According to PET-MAD-S 1.6 (machine-learned potential), ordered YIn1.5Ga1.5N4 (P3m1) has an elastic stiffness coefficient c44 of 31.00 GPa, a Poisson's ratio (Voigt–Reuss–Hill average) of 0.346, a polycrystalline P-wave velocity of 5.856 km s⁻¹, a S-wave velocity of the polycrystalline material of 2.840 km s⁻¹ and an elastic-constant Debye temperature TD of 388.4 K. At the r2SCAN+D3(BJ) level, 2H-WSe2 (P63/mmc) (+1% uniaxial strain along [11-20], other dimensions held) shows an energy relative to the unstrained structure of 1.203 meV/atom and an axial stress under uniaxial loading (tensile positive) of 1.952 GPa. At the r2SCAN+rVV10 level, SnPtS3Se (Cm) shows a theoretical bandgap energy of 0.67 eV. According to PET-OMat-S (machine-learned potential), BaTl2Se4 (Cccm) has a GH of 11.21 GPa, an E_VRH of 28.82 GPa, a Poisson's ratio (Voigt–Reuss–Hill average) of 0.285, a polycrystalline P-wave velocity of 2.492 km s⁻¹, a S-wave velocity of the polycrystalline material of 1.365 km s⁻¹ and an elastic-constant Debye temperature TD of 139.9 K. At the HSE06 level, BaSr2NiO4 (C2/c) (at 5 GPa) shows a maximum atom-resolved spin moment of 1.490 μ_B. At the PBEsol level, MgCu2SiS2Se2 (C2) (remark: doubtful) shows a static k value of 10.0. At the PBEsol level, SrCuSb (P6_3/mmc) shows an average volume per atom of 25.2 Å^3/atom. At the r2SCAN level, YNi2SiP (I4mm) shows a lowest zone-center optical phonon frequency (negative if imaginary) of 150.6 cm⁻¹. According to PBEsol+SOC, Ca2CoNi2 (C2/m) (remark: not the ground state) has a net magnetization of 0.00 μB/atom. At the SG4 level, FrScS2 (P6_3/mmc) (remark: without LO-TO splitting) shows a highest-frequency Γ mode without LO–TO splitting of 353 cm⁻¹. At the rVV10 level, TeS2 (C2) (+2.25% shear strain between [001] and [010]) (remark: doubtful: it relaxed to a cell whose proportions differ from the given one's by over 8%; without LO-TO splitting) shows a highest-frequency Γ mode without LO–TO splitting of 359 cm⁻¹. According to r2SCAN, ordered Al1.5Ga0.5SSe2 (Cm) (remark: doubtful: two programs disagree under PBEsol) has an average nearest-neighbor distance ⟨dNN⟩ of 2.293 Å. At the GFN1-xTB (tight binding) level, 1T-PtS2 (P-3m1) shows an average volume per atom of 16.0 Å^3/atom. In the lab, PtS2 (P-3m1) shows a volume of 18.26 Å³/atom (diffraction). At the r2SCAN level, ordered Sc0.5Al0.5N (P4/mmm) (at 3 GPa) shows a theoretical smallest valence-to-conduction band gap at the same k-point of 1.111 eV. According to PET-OMat-S (machine-learned potential), V4NiZn (P4/mmm) (remark: doubtful: the cell is unstable against strain in DFT) has an elastic stiffness coefficient c11 of 264.2 GPa, an elastic stiffness coefficient c12 of 108.3 GPa, an elastic stiffness coefficient c13 of 125.3 GPa, an elastic stiffness coefficient c33 of 240.4 GPa and an elastic stiffness coefficient c44 of 63.92 GPa. According to PBEsol, LaPd2Au4 (I4/mmm) (on the lattice of SrPd2Au4) has a bulk resistivity at room temperature of 13.1 uOhm cm.